Computed values

NO2 (P-1), at 4 GPa; sX-LDA; calculated minimum direct energy gap 3.865 eV
Ge3N2O3 (Cmcm, #63); PBEsol+U (remark: doubtful: the pseudopotential, basis or grid may have caused an error); calculated minimum direct energy gap 1.660 eV
CdK2S4Sn (I-42m, #121), at a pressure of 6 GPa; r2SCAN+D3(BJ)-ATM; calculated minimum direct energy gap 2.886 eV
GeSe2 (P3_121, #152); HSE06; calculated minimum direct energy gap 2.147 eV; vs expt.: GeSe2 (P21/c): band gap 2.5 eV (crystalline)
chalcopyrite N2SiZn; DD-RSH-CAM; calculated minimum direct energy gap 5.558 eV
GeHf3O8 (C2/m, #12), at the lattice parameters of Ti3GeO8; HSE06 (remark: doubtful: the cells may differ in a second way, such as a distortion that only some of them made, so their differences needn't come from the stated change); calculated minimum direct energy gap 5.101 eV
Cd5HgS6 (P3m1, #156); r2SCAN; calculated minimum direct energy gap 1.061 eV
Rb2CdZrO4 (I-4), on the lattice of K2CdZrO4; LAK; calculated minimum direct energy gap 3.795 eV
AlF6Rh (R-3, #148); HSE06; calculated minimum direct energy gap 4.303 eV; directional harmonic mean hole mass ⟨1/mh*⟩⁻¹ 4.498 m0; GH 49.60 GPa; Hill-averaged Young's modulus 109.1 GPa; single-crystal elastic constant C11 98.67 GPa; single-crystal elastic constant C12 -17.26 GPa
O2Si (P1, #1); HSE06; calculated minimum direct energy gap 7.550 eV; vs expt.: O2Si (P42/mnm): optical gap 8.75 eV (single crystal, 290 K, optical absorption threshold)
Cl6Pb2RbTl (R3, #146); DD-RSH-CAM+SOC; calculated minimum direct energy gap 3.550 eV
MgO; DD-RSH-CAM; calculated minimum direct energy gap 8.497 eV; vs expt.: band gap 7.8 eV
SrSc2TiO6 (P-3m1), on the lattice of SrSc2HfO6; HSE06; calculated minimum direct energy gap 3.433 eV
hexagonal SZn, +2.25% uniaxial deformation along [1-100]; TASK; calculated minimum direct energy gap 3.839 eV; vs expt.: unstrained SZn (2H, P63mc): band gap 3.91 eV (2 K, gap at Gamma)
AlB4P5 (R3m, #160); HISS (remark: doubtful); calculated minimum direct energy gap 2.468 eV
SrHgAsH (P3m1); MGGAC; calculated minimum direct energy gap 1.054 eV